First-principles data

compound & space group & system & theory & result & experiment \\
\hline
Mo₂Ni₃Si & P6₃/mmc & partner: Ru(0001) & a learned potential, on a structure that it relaxed and DFT didn't & ML force field W_adh for the interface with Ru(0001) (MLFF-optimised structure, not re-optimised by DFT) 5.49 J m⁻²; MLIP wetting ratio with Ru(0001) (MLIP-relaxed structure, no DFT relaxation) 0.84 & - \\
CrVO₃ & P2₁/m & - & r²SCAN+U & net magnetization 0.00 μB per atom & - \\
BaLaFe2O5 & P4/mmm & - & r²SCAN & formation energy -2.54 eV per atom & - \\
K₃MoO₄F & R3m & - & r²SCAN & formation energy -2.42 eV per atom & - \\
cubic perovskite TlMnCl3 & Pm-3m & - & r²SCAN+U & volume per atom 25.4 Å^3/atom & - \\
Li2MgF4 & Imma & - & r²SCAN & net magnetization 0.00 μB per atom & - \\
CaMgMn₂Si₂ & P4mm & - & r²SCAN & net magnetization 0.00 μB per atom & - \\
MnFe₄Co₅ & P4/mmm & - & r²SCAN & largest atom-resolved magnetic moment 3.39 Bohr magnetons; magnetic polarization J 2.41 T; magnitude of the spin polarization at the Fermi level 49 %; energy by which FM order is favored over the best competing order 112 meV per magnetic atom & - \\
BaCaAlF₇ & P4̄2₁m & - & r²SCAN & net magnetization 0.00 μB per atom & - \\
infinite-layer SrCuO₂ & P4/mmm & - & r²SCAN & formation energy -1.93 eV per atom & - \\
Sc₂CBr & P6₃/mmc & partner: Mg(0001) & PBEsol & PBEsol-calculated adhesion work with the magnesium (0001) surface 1.73 J m⁻² & - \\
MnMo₂Cl₆ & P4₂/mmc & - & r²SCAN+U & volume per atom 24.9 Å^3/atom & - \\
tetragonal BiFeO₃ & - & - & r²SCAN+U & misfit strain ε on Ni(001) (optimal simple match with symmetry preserved) 6.5 % & - \\
MnFe₆PtN₂ & P4/mmm & - & r²SCAN & density 9.00 g/cm³; cohesive energy per atom 4.86 eV per atom; Fermi-level density of states 0.549 per eV per atom & - \\
CoBe & Pm3̄m & - & r²SCAN & density 6.62 g/cm³; energy relative to the most stable decomposition products 4 meV atom⁻¹; cohesive energy per atom 4.44 eV per atom; Fermi-level density of states 0.85 per eV per atom & density 6.307 g/cm³ (X-ray density) \\
KMn₄Ru₂Te₂ & I4/mmm & - & r²SCAN & density 6.42 g/cm³; energy relative to the most stable decomposition products 82 meV atom⁻¹; cohesive energy per atom 3.87 eV per atom; Fermi-level density of states 0.40 per eV per atom & - \\
LaMnSiH & P4/nmm & - & r²SCAN & calculated band gap E_g 0.00 eV & - \\
CeNiP & P6₃/mmc & - & r²SCAN & density 7.08 g/cm³; energy relative to the most stable decomposition products 7 meV atom⁻¹; cohesive energy per atom 5.27 eV per atom; Fermi-level density of states 0.74 per eV per atom & - \\
LiCl & F4̄3m & - & r²SCAN & volume per atom 20.4 Å^3/atom & LiCl (Fm-3m): volume 17.00 Å³/atom (diffraction) \\
RbFeF₃ & Cmmm & - & r²SCAN+U & volume per atom 14.5 Å^3/atom & - \\
MnCoRh3Be & P4/nmm & - & r²SCAN & largest atom-resolved magnetic moment 3.69 Bohr magnetons; magnetic polarization J 0.08 T; magnitude of the spin polarization at the Fermi level 38 %; energy by which FM order is favored over the best competing order -86 meV per magnetic atom & - \\
CsLiCl₂ & P4/nmm & - & r²SCAN & net magnetization 0.00 μB per atom & - \\
AcCrO₃ & Pm3̄m & - & r²SCAN+U & in-plane strain for the best match to the Ni(111) substrate without symmetry breaking 11.7 %; minimal coincident interface area (MCIA) with Ni(111) at 2% tolerance 84 Å²; misfit strain ε on Ni(111) (optimal simple match with symmetry preserved) 11.7 %; strain ε at the optimal simple lattice match with Ni(111) 11.7 % & - \\
Be₂CoS₃ & I4̄m2 & - & r²SCANh & calculated minimum direct band gap 2.54 eV; density 3.04 g/cm³ & - \\
MnPdTe & F4̄3m & - & r²SCAN & volume per atom 21.0 Å^3/atom & - \\
FeF₃ & P3̄1c & - & r²SCAN+U & density 3.90 g/cm³; energy relative to the most stable decomposition products 12 meV atom⁻¹ & FeF3 (R-3c): density 3.52 g/cm³ (293 K) \\
MnCo₄Be & P4/nmm & - & r²SCAN & in-plane strain for the best match to the Si(001) substrate without symmetry breaking 1.5 %; minimal coincident interface area (MCIA) with Si(001) at 2% tolerance 15 Å²; misfit strain ε on Si(001) (optimal simple match with symmetry preserved) 1.5 %; strain ε at the optimal simple lattice match with Si(001) 1.5 % & - \\
rock-salt LiF & - & - & r²SCAN & oxidative stability limit versus lithium 6.34 V; reductive stability limit versus lithium metal 0.00 V; Q_ox (first step, Li extraction) 1033 mAh/g; Q_red (first step, Li uptake) 0 mAh/g & - \\
Cs2MnCl6 & Fm-3m & - & r²SCAN+U+rVV10 & net magnetization 0.00 μB per atom & - \\
SrZn(CO₃)₂ & P4̄n2 & - & r²SCAN & density 3.39 g/cm³; cohesive energy per atom 5.52 eV per atom & - \\
MnNi₃Ga & I4mm & - & r²SCAN & density 8.60 g/cm³; energy relative to the most stable decomposition products 28 meV atom⁻¹; cohesive energy per atom 4.31 eV per atom; Fermi-level density of states 0.56 per eV per atom & - \\
Co₅Si₂ & R3̄m & - & r²SCAN & net magnetization 0.93 μB per atom & - \\